HSE06 run on cubic spinel ZnGa2O4 finished: theoretical least direct gap = 4.60 eV, density = 6.17 g/cm³, energy above competing phases = -51 meV/atom; vs observed: density = 6.15 g/cm³
r2SCAN+rVV10 run on KNa4In2 [Pmmn] finished: share of sunlight that a flat surface absorbs = 40 %, plasmonic quality −ε1/ε2 at 633 nm = 0.38, reflectance at 633 nm = 57 %, transmittance of daylight through a film 10 nm thick = 37 %, contrast of the reflectance between polarisations at 633 nm = 20 points, ratio of the second-greatest to the greatest of the three principal plasma energies = 0.81
HSE06 run on CsBr2Cl [P4/mmm, No. 123] finished: theoretical band gap = 2.95 eV
r²SCAN run on Li2TiHg3 [P4/mmm, No. 123] finished: formation energy = -0.26 eV per atom
r2SCAN+rVV10 run on ordered BaMg1.5Zn0.5 [R-3m, No. 166] finished: formation energy = -0.07 eV per atom
PBEsol run on ordered Na1.5Li0.5BeF4 [C2/c, No. 15] finished: magnetic moment = 0.00 μB per atom
r²SCAN run on HfCuSn [F-43m, No. 216] finished: formation energy = -0.21 eV per atom
r²SCAN run on BaPbSn [P3m1, No. 156] finished: magnetic moment = 0.00 μB per atom
r²SCAN run on ScBr3(ClO2)2 [C2] finished: formation energy = -0.73 eV per atom
vdW-DF3-opt2 run on ZrI2 [Pmn21] finished: volume = 31.4 Å³ per atom; vs observed: volume = 31.73 Å³/atom (diffraction)
HSE06 run on RbCd(NO2)3 [R3, No. 146] finished: theoretical least direct gap = 4.19 eV
r²SCAN run on TbScS3 [Pnma, No. 62] finished: static dielectric constant = 20.2